Computed values

CuPt-ordered Ga2AsSb(11-20) in R3m, no. 160, slab thickness = 4.2 Å
functional: DFT-LDA
conduction band minimum below the vacuum level: 4.06 eV

Ge (germanium) in P4_32_12, no. 96, (001) surface plane, film thickness: 5.4 Å, termination: H
functional: DFT (PBE)
conduction band minimum below the vacuum level: 3.44 eV

hexagonal cadmium telluride(11-20), slab thickness = 11.5 Å
functional: r2SCAN meta-GGA
conduction band minimum below the vacuum level: 3.70 eV
expt.: CdTe (F-43m): electron affinity 4.5 eV (300 K)

Y2Se3 (yttrium sesquiselenide), neutral vacant Se site (Va_Se) (6-fold site) in a sheet, 35-atom supercell
functional: DFT (PBE)
conduction band minimum below the vacuum level: 4.54 eV

TiWO5(100) in Pmn2_1, no. 31, slab thickness = 7.6 Å
functional: DFT (PBEsol)
conduction band minimum below the vacuum level: 4.85 eV

θ-aluminum oxide(100) in C2/m, no. 12, slab thickness = 5.8 Å
functional: HSE06+D3(BJ)
conduction band minimum below the vacuum level: 2.39 eV
expt.: Al2O3 (amorphous): electron affinity 3 eV

ZrSnS4, (110)-oriented film, film thickness ~8 Å, {100}-oriented with respect to the parent cubic axes, Te in place of the outermost S
functional: DFT (PBE)
conduction band minimum below the vacuum level: 5.27 eV

wurtzite cadmium selenide(10-10) in P6_3mc, no. 186, slab thickness = 7.6 Å
functional: r2SCAN meta-GGA
conduction band minimum below the vacuum level: 4.22 eV
expt.: CdSe (P63mc): electron affinity 4.95 eV (approximate value)

Ga2AlPAs2(11-20) in P3m1, no. 156, slab thickness = 4.0 Å
functional: PBE+D3(BJ)
conduction band minimum below the vacuum level: 3.51 eV

orthorhombic GeS in Pnma, sheet, 2 layers
functional: rev-vdW-DF2
conduction band minimum below the vacuum level: 3.68 eV
expt.: GeS (Pnma): electron affinity 4.11 eV (photoemission ionisation energy minus band gap)

HfZrS4(010) in P2_1/m, no. 11, slab thickness = 3.8 Å
functional: DFT (PBEsol)
conduction band minimum below the vacuum level: 4.67 eV

zincblende SiGe(110), film thickness: 7.9 Å, termination: H
functional: DFT (PBEsol)
conduction band minimum below the vacuum level: 3.39 eV

MgCdSe2 in P3m1, (11-20) surface, 8.6 Å film
functional: DFT (PBEsol)
conduction band minimum below the vacuum level: 4.03 eV

HfO2, (100) film, about 10 Å thick, with S for the outermost O
functional: DFT (PBE)
conduction band minimum below the vacuum level: 5.04 eV

BaSrF4 in Pmn21, (100) surface, 8.0 Å film
functional: DFT (PBE)
conduction band minimum below the vacuum level: 1.11 eV

HfThSi2O8(100) in I-4m2, no. 119, slab thickness = 6.9 Å
functional: HSE06 hybrid DFT
conduction band minimum below the vacuum level: 2.48 eV